Calculated properties

1. ZnGaAsS in R3m, (112̄0) facet, 17.6 Å thick: hybrid DFT (HSE06) calculated smallest direct gap 2.158 eV
2. CSiO₄ in P2₁, neutral vacant O site (VO) (site 2 of 4), 24-atom supercell, elemental reference states: DFT (PBEsol) formation energy 4.49 eV
3. Ta₂NbCN₂ in P3m1, substitutional W on the Nb site (WNb), sublattice concentration 1/4: MS0 density of states within about 0.4 eV of the Fermi level 0.359 states/eV per atom
4. Ag₄Zn₅Al in P4/mmm, (110) facet, 7.9 Å thick: DFT (LDA) calculated band gap 0.00 eV
5. layered antiperovskite Na₄OI₂: hybrid DFT (HSE06) volume 24.8 Å³/atom; vs lab value: volume 25.03 Å³/atom (diffraction)
6. Rb₂TeO₂F₄, (110) slab, ~10 Å thick ({10-10} of the parent hexagonal lattice), outermost Rb replaced by K: HISS calculated smallest direct gap 6.091 eV
7. Mo₃VTe₈ in P6̄m2, neutral vacant Te site (Va_{Te}) (site 3 of 4), 36-atom supercell, elemental reference states: DFT (LDA) (remark: doubtful: it includes the strain energy of another functional's geometry) formation energy 2.24 eV
8. Ir₈Pt in I4/mmm, (101) facet, 10.4 Å thick: hybrid DFT (HSE06) calculated band gap 0.00 eV
9. VPtSe₄, substitutional P on the Se site (P_{Se}) (site 3 of 4) in a sheet, 12.5% P-doped: DFT (r2SCAN) net spin moment of the cell 1 μB, largest spin moment on one atom 0.766 μB
10. KHO in P2₁/c: DFT (PBEsol) calculated widest gap near the Fermi level 3.884 eV, calculated gap between filled and empty levels 3.884 eV
11. Ni₇GaP₂ in I4/mmm, neutral vacant Ni site (VNi) (12-fold site), 50-atom supercell, elemental reference states: hybrid DFT (HSE06) (remark: doubtful: it includes the strain energy of another functional's geometry) formation energy 1.14 eV
12. InAl₅N₆ in P3m1, neutral vacant N site (VN) (site 6 of 6), supercell of 48 atoms: DFT (PBEsol) mean outward shift of the defect site's first shell of neighbours -0.026 Å, largest shift of a host atom 0.355 Å